{"compound": "Hg2ZnSe3", "space_group": "P3m1", "system": "(11-20) face, 8.4-Å-thick slab", "method": "HSE06 hybrid DFT", "computed bandgap [eV]": 1.66}
{"compound": "Co2Al", "space_group": "I4/mcm", "method": "OFR2", "computed bandgap [eV]": 0.00}
{"compound": "Pb2SeTe", "space_group": "Pmn2_1", "method": "MS2", "computed bandgap [eV]": 0.62, "lab value": "PbSe0.5Te0.5 (alloy, Fm-3m): band gap 0.3 eV (300 K, optical gap)"}
{"compound": "TiV5", "space_group": "Cmmm", "method": "r2SCAN meta-GGA", "computed bandgap [eV]": 0.00}
{"compound": "ScZr2NbC4", "space_group": "Imma", "method": "r2SCAN meta-GGA", "computed bandgap [eV]": 0.00}
{"compound": "Ca3Ir2Zn3", "space_group": "Cmcm", "system": "(001) face, 7.4-Å-thick slab", "method": "DFT (PBEsol)", "computed bandgap [eV]": 0.00}
{"compound": "Pd8AuIn2", "space_group": "Immm", "system": "(001) surface, 18.0 Å film", "method": "HSE06 hybrid DFT", "computed bandgap [eV]": 0.00}
{"compound": "NaN3", "space_group": "R-3m", "system": "(10-10) surface, 10.5 Å film", "method": "HSE03", "computed bandgap [eV]": 2.41}
{"compound": "BaMgAsH", "space_group": "P4/nmm", "system": "(101) face, 11.9-Å-thick slab", "method": "r2SCAN+D3(BJ)", "computed bandgap [eV]": 1.77}
{"compound": "PrCoGe", "space_group": "P4/nmm", "method": "r2SCAN meta-GGA", "computed bandgap [eV]": 0.00}
{"compound": "LaRuNiAs2", "space_group": "P4/nmm", "method": "DFT-LDA", "computed bandgap [eV]": 0.00}
{"compound": "ZnCdGe2N4", "space_group": "Pc", "method": "PBEsol0", "computed bandgap [eV]": 3.41}